| crystal | space group | system | functional | work function [eV] | expt. |
|---|---|---|---|---|---|
| Ir4Ti (11-2) | C2/m | - | r²SCAN | 5.09 | - |
| Cu2YTe3 (001) | C2/m | - | r2SCAN+rVV10 | 5.61 | - |
| La3PbI3 (100) | I4132 | - | r²SCAN | 2.99 | - |
| PdMgY4 (110) | F-43m | - | r²SCAN | 3.28 | - |
| LiRh2Ge | Fm-3m | (100) surface | r²SCAN | 3.65 | - |
| Zn4Pd (110) | I4/m | - | r²SCAN | 3.76 | - |
| C54-titanium disilicide (311) | - | - | r²SCAN | 4.14 | TiSi2 (Fddd): work function 4.53 eV (photoemission in ultrahigh vacuum) |
| ZnZr3O (010) | Cmcm | - | DFT-LDA | 3.78 | - |
| lanthanum antimonide (001) | P4/mmm | - | r2SCAN+rVV10 | 3.96 | - |
| LiY2Si2 | P4/mbm | (301) surface | r²SCAN | 3.46 | - |
| Co3Y (010) | Cmcm | - | r²SCAN | 3.25 | - |
| ordered Cs0.75K0.25 (0001) | P63/mmc | - | r2SCAN+rVV10 | 2.15 | - |
| VNiGe | Pnma | (112) surface | r²SCAN | 4.65 | - |
| Ga2Zn15Ca2 (10-11) | R-3m | - | r²SCAN | 3.83 | - |
| SnGaO2 (01-15) | R-3m | - | r²SCAN | 4.24 | - |
| Ta4GaC3 | P63/mmc | (10-12) surface | r²SCAN | 3.81 | - |
| Ni4LiO5 (101) | C2/m | - | r²SCAN | 4.75 | - |
| Pt | Fm-3m | (331) surface | r2SCAN+rVV10 | 5.48 | work function 5.12 eV (single crystal, (331) face, field emission) |
| beta-MoB | Cmcm | (130) surface | r2SCAN+rVV10 | 4.80 | - |
| Y3C (010) | Immm | - | r2SCAN+D4 | 2.69 | - |
| Y5Ge3 (10-11) | P63/mcm | - | r2SCAN+rVV10 | 3.15 | - |
| B2 zirconium cobalt (110) | Pm-3m | - | r²SCAN | 3.91 | - |
| Pd7Ba2 (10-11) | R-3m | - | r²SCAN | 2.69 | - |
| Ti2Be2Ga | P4/mbm | (301) surface | r²SCAN | 4.00 | - |
| Ag3MgLi (11-3) | P21/m | - | r²SCAN | 3.87 | - |
| GaTi2Si3 (110) | Amm2 | - | r²SCAN | 4.21 | - |
| Zr2IrZn | P21/m | (100) surface | r²SCAN | 4.24 | - |
| Ga3Ta5 (102) | I4/mcm | - | r²SCAN | 4.41 | - |
| GaZr4C3 (10-12) | P63/mmc | - | GGA-PBEsol | 3.35 | - |
| Ti2Hf3Ge3 (0001) | P63/mcm | - | GGA-PBEsol | 3.48 | - |
| β-Pd3Nb (001) | Pmmn | - | r²SCAN | 4.78 | - |
| CdPd4Si2 (100) | P42/mnm | - | r²SCAN | 4.35 | - |